DFT results

According to HISS, Ti₃Zn₂Ga (space group P4/mmm) (-1.5% isotropic strain within the (001) plane) has a calculated band gap of 0.00 eV.
At the r2SCAN+SOC level, Nb3W2Mo (space group P2/m) (+0.75% uniaxial strain along [001]) shows a calculated band gap of 0.00 eV.
According to rMGGAC, SrCoO₆I (space group P312) (lattice parameters set to SrRhO₆I values) (remark: doubtful: the result may owe much to the strain of another method's geometry) has a calculated band gap of 2.44 eV.
According to r2SCAN meta-GGA, Mn₄HgSeTe₄ (space group I4̄) (lattice parameters set to Cd₄HgSeTe₄ values) has a calculated band gap of 0.65 eV.
At the r2SCAN meta-GGA level, TaCo2Ga (space group Fm-3m) shows a calculated band gap of 0.00 eV.
At the DD-RSH-CAM level, CsLi₂P (space group Pmmn) shows a calculated band gap of 2.04 eV.
According to r2SCAN-L, V₃Mo₃Au₂ (space group R32) (lattice parameters set to V₃Mo₃Ni₂ values) has a calculated band gap of 0.00 eV.
According to r2SCAN+D3(BJ), LiH₂I (space group Pmmn) has a calculated band gap of 4.82 eV.
At the HSE06 hybrid DFT level, ScZn₂SbO₆ (space group R3) (+3.6% uniaxial deformation along [0001]) shows a calculated band gap of 4.35 eV.
According to sX-LDA, ordered Mg₁.₅Zn₀.₅ScAu (space group P4̄m2) has a calculated band gap of 0.00 eV.
At the TPSS level, V2WMoSi4 (space group Pmm2) shows a calculated band gap of 0.00 eV.
According to GW (G₀W₀@HSE06), Sc₂S₂Te (space group Immm) has a calculated band gap of 2.13 eV.
According to HSE06+D3(BJ), Sb2S2Te (space group C2/m) has a calculated band gap of 1.11 eV.
According to DFT-LDA, ordered Sn₁.₅Ge₀.₅C (space group Cm) has a calculated band gap of 0.00 eV.
At the MGGAC level, Cd₃Se₂Te (space group P3m1) (+3% isotropic strain within the (0001) plane) shows a calculated band gap of 1.39 eV.
At the HSE03 level, Cu₃S₂ (space group R32) (lattice parameters set to Pd₃S₂ values) shows a calculated band gap of 0.00 eV.
According to HSE12s, Nb8MoW (space group P-1) has a calculated band gap of 0.00 eV.
At the mBJ level, TiSiO₄ (space group Cmmm) (+3% [010]/[001] shear strain) shows a calculated band gap of 2.16 eV.
At the HSE06+D3 level, Zn₂SCl₂ (space group P3̄m1) shows a calculated band gap of 2.61 eV.
According to DFT (PBEsol), MgHfZn₆ (space group P4/mmm) has a calculated band gap of 0.00 eV.
At the HSE06 hybrid DFT level, Pt₂PdGe (space group Fmmm) (lattice parameters set to Pt₂NiGe values) shows a calculated band gap of 0.00 eV.
At the DFT-LDA level, LaAuOS (space group Cmme) shows a calculated band gap of 0.70 eV.
At the r2SCAN meta-GGA level, Ru₃Al₂Si (space group P4/mmm) shows a calculated band gap of 0.00 eV.
Experiment gives unstrained InS (Pnnm) a band gap of 1.9 eV (single crystal, 300 K, optical measurements). At the B1WC level, InS (space group R3̄m) (-2% isotropic strain within the (0001) plane) shows a calculated band gap of 1.99 eV.